DFT results

DFT (r2SCAN) predicts that CdMg2Zn2SeTe4 (#8) has a calculated band gap of 1.30 eV.
DFT-PBEsol predicts that InBi (#129) (biaxial ε∥ = +4.5%, (100) plane) has a lowest optical phonon at the zone centre (negative if imaginary) of 37.11 cm⁻¹.
DFT-PBEsol predicts that Y8P4TeSe3 (#44) has a density of states within about 0.4 eV of the Fermi level of 0.359 states/eV per atom.
DFT-PBEsol predicts that In6GaAsP2Sb4 (#8) has a formation energy of -0.10 eV per atom.
TM predicts that Ti2VSnSe8 (#156) (remark: doubtful: it includes the strain energy of another functional's geometry) has a formation energy of -0.84 eV per atom.
DFT (r2SCAN) predicts that Pb3CdSe4 (#139) (at p = 8 GPa) has a change in volume of -10.94 %.
hybrid DFT (HSE06) predicts that NaSrHgBi (F-43m) has a volume of 31.1 Å³ per atom.
CAM-B3LYP predicts that Li2PbMnCl6 (#2) (ferromagnetic alignment) has a calculated band gap of 7.38 eV.
DFT (r2SCAN) predicts that SiSn (P63mc) has a volume of 27.2 Å³ per atom.
hybrid DFT (HSE06) gives TaNb3Fe8 (R3m) (no spin) a calculated band gap of 0.00 eV.
DFT-PBEsol predicts that TiNbNi2Cd2 (#164) has a density of states within about 0.2 eV of the Fermi level of 0.522 states/eV per atom.
PET-OMat-S (machine-learned potential) predicts that Ga2Sn4BiAs (Aem2) (+2.4% biaxial strain in the (001) plane) has a volume of 33.6 Å³ per atom.
PBEsol+DMFT gives Cs2NiIClBr2 (#6) (in the unit cell of Cs2PtIClBr2) a largest lasting moment of a d shell in the paramagnet of 1.842 μB and a largest instantaneous moment of a d shell of 1.884 μB.
DFT-PBEsol predicts that InSb (#63) (at p = 4 GPa) has a volume of 25.1 Å³ per atom. When InSb (F-43m) at ambient pressure is measured, the volume is 33.98 Å³/atom (diffraction).
DFT (r2SCAN) gives Si3As4 (#215) (-1.5% uniaxial strain parallel to [111]) a lowest optical phonon at the zone centre (negative if imaginary) of 102.3 cm⁻¹.
DFT (r2SCAN) gives Ti2Zr2O (#123) (biaxial ε∥ = +1.6%, (110) plane) a reflectance at 589 nm of 59.43 %, a refractive index at 589 nm of 3.174, an extinction coefficient at 589 nm of 3.724, a refractive index at 193 nm of 1.054 and an extinction coefficient at 193 nm of 1.820.
PET-OMat-S (machine-learned potential) predicts that AlInB8P6Sb4 (#6) (-2% uniaxial strain parallel to [010]) has an energy relative to the unstrained cell of 3.840 meV/atom and a uniaxial stress, positive in tension of -3.697 GPa.
DFT (LDA) gives TiMnCo4 (#216) a formation energy of -0.13 eV per atom.
hybrid DFT (HSE06) gives LuCoF5 (#15) a net magnetic moment of 0.43 μB per atom.
vdW-DF3-opt2 predicts that RbLiCdSe2 (I-4m2) has a hole mass (harmonic mean over directions) of 0.435 m_e.
PET-OMat-S (machine-learned potential) gives UCoP2 (#129) (+2% uniaxial strain parallel to [001]) a volume of 15.8 Å³ per atom.
r2SCAN+D3(BJ) predicts that stannite Cu2HgSnSe4 (biaxial ε∥ = +1%, (001) plane) has a calculated band gap of 0.00 eV. When unstrained Cu2HgSnSe4 (stannite, I-42m) is measured, the band gap is 0.17 eV (300 K, direct).
hybrid DFT (HSE06) gives La2PdCu (#123) a calculated band gap of 0.00 eV.
MACE-MPA-0 (machine-learned potential) gives GaAl3SbAs3 (P3m1) (-1.2% biaxial strain in the (0001) plane) an energy relative to the unstrained cell of 3.069 meV/atom and a mean in-plane stress, positive in tension of -1.663 GPa.